According to r2SCAN, CoRh2Si2 (P-3m1) has a volume per atom of 12.9 Å^3/atom.
According to r2SCAN, TiMo4Fe3 (R-3m) has a volume per atom of 14.2 Å^3/atom.
At the r2SCAN level, ZnGeF4 (Cc) shows a volume per atom of 12.9 Å^3/atom.
At the r2SCAN level, GeSi2O2 (P21) shows a volume per atom of 16.6 Å^3/atom.
According to r2SCAN+rVV10, KMnAs (P4/nmm) has a volume per atom of 24.2 Å^3/atom.
According to r2SCAN, PtHg2 (P4/mmm) has a volume per atom of 22.3 Å^3/atom. As measured, it has a volume of 21.33 Å³/atom (diffraction).
According to r2SCAN+rVV10, Pb2S (P-3) has a volume per atom of 28.2 Å^3/atom.
At the r2SCAN level, PdRuMoO6 (P42nm) shows a volume per atom of 11.1 Å^3/atom.
At the r2SCAN+rVV10 level, VPt2Sb3 (R-3c) shows a volume per atom of 20.7 Å^3/atom.
At the r2SCAN+rVV10 level, HgGa6SnAs8 (F-43m) shows a volume per atom of 23.9 Å^3/atom.
At the r2SCAN+rVV10 level, Hg3Bi2P4 (Cm) shows a volume per atom of 24.9 Å^3/atom.
According to r2SCAN, KTi2F7 (I4/mmm) has a volume per atom of 12.7 Å^3/atom.